{"formula": "TbVB4", "sg": "#55", "xc": "DFT (PBE)", "volume [Å³/atom]": 10.1}
{"formula": "La3Si2", "sg": "#127", "case": "at 4 GPa", "xc": "RPBE", "volume [Å³/atom]": 27.1}
{"formula": "ordered InP0.5Sb0.5", "sg": "#160", "case": "+0.8% biaxial strain in the (11-20) plane", "xc": "PET-OMAD-S (machine-learned potential)", "volume [Å³/atom]": 30.1}
{"formula": "Ag3Sb", "sg": "#59", "xc": "DFT (PBE)", "volume [Å³/atom]": 19.9, "experimental value": "volume = 19.03 Å³/atom (diffraction)"}
{"formula": "Nb2CGe MAX phase", "xc": "DFT (r2SCAN)", "volume [Å³/atom]": 14.3}
{"formula": "HfTi2", "sg": "#12", "case": "-1.2% uniaxial strain along [001]", "xc": "DFT (r2SCAN)", "volume [Å³/atom]": 18.9}
{"formula": "In4TeSe2S", "sg": "#156", "xc": "SevenNet-l3i5+D3(BJ) (machine-learned potential)", "volume [Å³/atom]": 30.4}
{"formula": "HfZrSn2O8", "sg": "#47", "xc": "MACE-MPA-0 (machine-learned potential)", "volume [Å³/atom]": 12.8}